Computed values

Calculations on As2Nb3P [Imm2] with PBEsol yield a mean atomic volume of 16.6 Å³ per atom.
Calculations on AgBa4Li3Pd4Zn4 [R3m] with AM05 yield a mean atomic volume of 23.8 Å³ per atom.
Calculations on AuCdZr2 [P21/m] with PBEsol yield a mean atomic volume of 20.2 Å³ per atom.
Calculations on N5Nb2Zr3 [C2/m] with PET-MAD-S 1.6 (machine-learned potential) yield a mean atomic volume of 11.7 Å³ per atom.
Calculations on trigonal F6Li2Zr with PET-OMat-S (machine-learned potential) yield a mean atomic volume of 11.5 Å³ per atom. Experimentally, F6Li2Zr (P-31m) has a volume of 11.12 Å³/atom (diffraction).
With r2SCAN, we obtain for ordered Ga0.2Al0.8P0.8Sb0.2 [C2] a mean atomic volume of 22.0 Å³ per atom.
With SevenNet-0 (machine-learned potential), we obtain for CaInO4Sc [Cmc21] a mean atomic volume of 12.6 Å³ per atom.
With BEEF-vdW, we obtain for AuLiS2 [C2/m] a mean atomic volume of 19.7 Å³ per atom.
Calculations on Cl2O6P2Te [P-3] with HSE06+D3 yield a mean atomic volume of 20.1 Å³ per atom.
Calculations on OPoSr2 [P4/nmm] with r2SCAN yield a mean atomic volume of 28.3 Å³ per atom.
With LDA, we obtain for S6Sn2Ti [P-31m] (remark: doubtful: it relaxed to a cell whose proportions differ from the given one's by over 8%) a mean atomic volume of 20.5 Å³ per atom.
With MACE-MPA-0 (machine-learned potential), we obtain for CuTa2O6 [P-1] (remark: not the ground state) a mean atomic volume of 12.9 Å³ per atom.
With PET-MAD-S 1.6+D3(BJ) (machine-learned potential), we obtain for AlRbSe2 [C2/c] a mean atomic volume of 30.7 Å³ per atom.
With PBEsol, we obtain for Rh [R-3m] a mean atomic volume of 13.5 Å³ per atom. Experiment gives Rh (Fm-3m) a volume of 13.75 Å³/atom (diffraction).
With r²SCAN+rVV10, we obtain for S5SeTa2W [Cm] a mean atomic volume of 19.4 Å³ per atom.
Calculations on Ti2PtAl3 [P63/mmc] with BEEF-vdW (remark: doubtful) yield a mean atomic volume of 15.9 Å³ per atom.
Calculations on CsSe2Y [R-3m] with PET-OMat-S+D3(BJ) (machine-learned potential) yield a mean atomic volume of 31.7 Å³ per atom.
Calculations on CuNi4 [C2/m] with HSE06 (remark: doubtful: the cell isn't fully relaxed) yield a mean atomic volume of 11.7 Å³ per atom.
With PBEsol, we obtain for ordered K0.25Li1.75O [P-43m] a mean atomic volume of 9.9 Å³ per atom.
Calculations on AsIn3S3 [Cm] with PET-OMat-S (machine-learned potential) yield a mean atomic volume of 29.4 Å³ per atom.
With BEEF-vdW, we obtain for CoNi3TaZr [R3m] a mean atomic volume of 13.6 Å³ per atom.
With MACE-MPA-0 (machine-learned potential), we obtain for CoCu16Ru [C2/m] a mean atomic volume of 12.1 Å³ per atom.
Calculations on Lu3ScNi2Ga2 [I4mm] with SevenNet-0 (machine-learned potential) yield a mean atomic volume of 19.0 Å³ per atom.
Calculations on AlBaInPo4 [I222] with BEEF-vdW yield a mean atomic volume of 41.4 Å³ per atom.